DFT results

DFT (PBE) predicts that a two-dimensional crystal of PtAsF (uniaxial strain of +1.5% in the sheet plane, transverse to the shortest primitive vector) (remark: doubtful) has a valence band maximum below the vacuum level of 6.0 eV. WC gives AgAu2In (space group No. 216) (at the lattice parameters of AgCu2In) a density of states within about 0.2 eV of the Fermi energy of 0.225 states/eV per atom and a Fermi velocity averaged over the Fermi surface of 14.99 10⁵ m/s. DFT (r2SCAN) gives TiWO5 (space group No. 31) (remark: doubtful: it includes the strain energy of another functional's geometry) a heat of formation of -2.6 eV per atom. DFT (PBE) gives ZnTe (zinc telluride) (under biaxial strain of +1.5% in the (001) plane) (remark: without LO-TO splitting) a highest-frequency Γ mode without LO–TO splitting of 166 1/cm. Experimentally, unstrained ZnTe (zinc blende, F-43m) has a highest zone-centre phonon of 177 cm⁻¹ (single crystal, 300 K, off-resonance Raman). non-SCC DFTB (tight binding) predicts that α-quartz SiO2 (space group P3121) has a bulk modulus K of 25 GPa. In experiments on it, the bulk modulus is 36.6 GPa (quartz). DFT (LDA) predicts that PaCl4 (protactinium tetrachloride) (space group No. 141) has a largest on-site spin moment of 0.981 μB. rSCAN predicts that In2GaAs3 (space group No. 156) (remark: doubtful: the gap is so narrow that the bands may be crossed or inverted) has a theoretical minimum direct band gap of 0.028 eV. DFT (PBE) predicts that InAlPAs (space group Pmm2) (at 2 GPa) has a lowest Γ-point phonon frequency excluding acoustic modes (imaginary reported as negative) of 76.07 1/cm. DFT (PBE) gives alpha-PbF2 (space group Pnma) a volume of 16 Å3/atom. As measured, it has a volume of 15.91 Å³/atom (diffraction). DFT (LDA) predicts that Ga2B2N3As (space group No. 25) (pressurized to 4 GPa) has a m_e* of 0.42 m0. DFT (PBEsol) predicts that Ti3In (space group No. 221) has a theoretical VBM–CBM gap of 0.0 eV. DFT (PBEsol) predicts that VS2 (space group P-3m1) (on the lattice of HfS2) has an electronic DOS g(E_F) of 0.688 states/eV per atom, a Fermi velocity averaged over the Fermi surface of 1.334 10⁵ m/s, a spin polarisation near the Fermi level of 84.55 % and a largest on-site spin moment of 1.124 μB.